At the VASP (PBEsol with hybrid band edges) level, GaAs, doped with 10^18.3 cm⁻³ Zn, grown at 550 °C with anion share 0.6 and 10^−1 bar of hydrogen, annealed at 475 °C shows a log₁₀ of the hole density in cm⁻³ of 18.30, a log10 of the number of compensating elementary charges per cm³ of 13.64 and a supersaturation (μ − μ_sat) of -0.395 eV.

According to DFT (r2SCAN), Hf2Ga3 in Fdd2 has a V/N of 17 A^3/atom. In experiments on it, the volume is 17.53 Å³/atom (diffraction).

According to DFT (r2SCAN), Ta2N3F in C2/m has a ρ of 8.46 g/cc and a cohesive energy of 6.88 eV per atom.

According to r2SCAN+rVV10, TlSbO3 in Fd-3m has a V/N of 15 A^3/atom. Experimentally, TlSbO3 (P6322) has a volume of 17.40 Å³/atom (diffraction).

At the PySCF (B3LYP, small basis) level, B(C(F)(F)C(F)(F)F)FCl (T = 150 °C) shows a saddle-point energy on oxide of 0.14 eV, a reaction energy ΔE on oxide of -0.58 eV and a log₁₀(selectivity for oxide) of -2.97.

According to DFT (r2SCAN), AcS in Cmcm has a V/N of 29 A^3/atom.

At the an optimally tuned hybrid (PBE-based) level, CaYAlO4 in I4mm shows a tuned short-range Fock exchange fraction α of 28.5 % and a spread of the Wannier function used for tuning of 1.12 Å².

At the RPBE level, a (001) slab of Mn3Fe6Ga3Ge2 in Pmm2 shows a RPBE adsorption energy of N of -0.16 eV, a RPBE adsorption energy of O of 0.05 eV and a RPBE adsorption energy difference E_ads(N) − E_ads(O) of -0.20 eV.

According to DFT (r2SCAN), Rb2Si3B2O10 in I2_12_12_1 has a formation enthalpy of -2.8 eV per atom.

At the r2SCAN+rVV10 level, BaTe in Pm-3m shows a net spin moment of 0.0 μB/atom.

According to HSE06+D3, Zn2ZrON2 in P3m1 has a formation enthalpy of -1.2 eV per atom.

At the r2SCAN with spin-orbit coupling, ΔSCF scaled to measurement level, K2HfO3 in Pnma shows a position of the A absorption band of Bi³⁺ of 3.13 eV.

According to r2SCAN+D4, AuSe in C2/m has a ρ of 8.61 g/cc.

At the DFT (r2SCAN) level, AcAlSi in Imma shows a net spin moment of 0.0 μB/atom.

At the r2SCAN+rVV10 level, K2ThS3 in C2/m shows a theoretical energy gap of 3.4 eV.

According to r2SCAN+rVV10, BaLuInTe4 in Pmc2_1 has a theoretical energy gap of 0.6 eV.

At the DFT code (PBEsol) level, InP: the InP(110) surface with 2 O, 1 Si and 2 H added, structure e96312 shows a ΔE vs. initial structure of -0.18 eV.

According to band alignment in G0W0 (on r2SCAN's bands), a (001) slab of TlBi(AsO4)2 in I-4 has a quasiparticle ionisation energy (IE) from G_0W_0 of 8.62 eV and an EA (G0W0) of 5.64 eV.

At the DFT (r2SCAN) level, a (10-10) slab of SrHfS2 in P6_3/mmc shows a vacuum work function of 2.5 eV.

According to DFT (r2SCAN), ScHf10N12 in R3m has a V/N of 12 A^3/atom.

According to DFT (r2SCAN), ThUNi2Sn2 in P-4m2 has a V/N of 23 A^3/atom.

According to r2SCAN, of the electrons alone, β-GaO(OH) has a refractive index (RI) of 1.909 and a n_max − n_min of 0.014. As measured, GaO(OH) (orthorhombic, Pnma) has a refractive index of 1.84.

According to hybrid DFT (HSE06), PbSb2F12 in Pa-3 has a theoretical energy gap of 6.8 eV.

According to r2SCAN+rVV10, alpha-Pb3V2O8 has a V/N of 15 A^3/atom. In experiments on Pb3V2O8 (R-3m), the volume is 16.27 Å³/atom (diffraction).